Simulation summary

When LaCoO3 (C2/c) is measured, the volume is 11.11 Å³/atom (diffraction).
Q: What does r2SCAN+U give for monoclinic lanthanum cobaltite (LaCoO3) in #15?
A: The cell volume per atom is 11.9 Å3/atom.

Q: What does r2SCAN+rVV10 give for CuAlTe2 in P-4m2?
A: The cell volume per atom is 27.0 Å3/atom.

Task: estimate the r²SCAN result for cubic Y2CaS4 in #227.
Answer: cell volume per atom 27.1 Å3/atom

Measurements on NaErPO4F (C2/m) find a volume of 11.95 Å³/atom (diffraction).
Task: estimate the r²SCAN result for monoclinic NaErPO4F in #12.
Answer: cell volume per atom 11.7 Å3/atom